crystal  symmetry  system  functional  remark  result  lab value
AgFe2GaTe4  I-42m  lithium dopant on an iron site, 1 in 8  DFT-r2SCAN  doubtful: the moment doesn't fit the electron count, so bands are partly filled on this k-mesh  total spin magnetic moment of the cell 4.312 μB; max. atomic spin moment ms 3.436 μB  -
Y3CBi  P4/mbm  (100) surface, 10.3 Å film  DFT (LDA)  -  work function Φ 3.0 eV  -
TiMoSi  Pnma  (001) surface, 4.0 Å film  DFT-PBEsol  -  calculated band-gap energy 0.0 eV  -
MgMnPd6  I4mm  (100) surface, 5.8 Å film  DFT-HSE06  doubtful: it includes the strain energy of another functional's geometry  surface energy σ 1.4 J/m^2  -
InAl2Sb3  Imm2  (010) surface, 20.0 Å film  DFT (LDA)  -  ionization energy 4.7 eV  -
CuAl4  I4/mmm  -  DFT-r2SCAN  -  average volume per atom 15 A^3/atom  -
V2WSi2  P4/mbm  arsenic dopant on a silicon site, 1 in 12  HISS  -  density of electronic states g(E) within roughly 0.4 eV on either side of the Fermi level 0.384 states/eV per atom  -
CsTlF2  C2/m  (001) surface, 5.4 Å film  DFT-r2SCAN  -  electron affinity 1.4 eV  -
A15 Ta3Sn  -  beryllium dopant on a tin site, 1 in 8  DFT-PBEsol  -  density of electronic states g(E) within roughly 0.4 eV on either side of the Fermi level 1.026 states/eV per atom  -
Nb3N  Pnma  (100) surface, 8.2 Å film  HISS+SOC  -  density of electronic states g(E) within roughly 0.2 eV on either side of the Fermi level 0.353 states/eV per atom  -
Ta5Mo4Fe  P4/mmm  neutral tantalum antisite on the iron site, 40-atom cell  SOGGA11  -  density of electronic states g(E) within roughly 0.4 eV on either side of the Fermi level 0.707 states/eV per atom; spin polarisation near the Fermi level 1.96 %; max. atomic spin moment ms 0.461 μB  -
Heusler VNi2Ga  -  (110) surface, 8.1 Å film  DFT-PBEsol  -  work function Φ 4.7 eV  -
RbMnVBr6  P312  -  DFT-PBEsol  -  average volume per atom 33 A^3/atom  -
Na4TlI5  Immm  (010) surface, 6.6 Å film  r²SCAN+SOC  doubtful: it includes the strain energy of another functional's geometry  surface energy σ 0.1 J/m^2  -
Hf3ZrS7Se  Pm  vanadium dopant on a hafnium site (site 2 of 3), 1 in 6  SevenNet-l3i5+D3(BJ) (machine-learned potential)  -  substitution energy E_sub 3.0 eV  -
Sr2Cu2ZnO2S2  I4/mmm  -  vdW-DF2  -  calculated max. energy gap near EF 0.588 eV; calculated highest occupied to lowest unoccupied eigenvalue gap 0.588 eV  band gap = 2.5 eV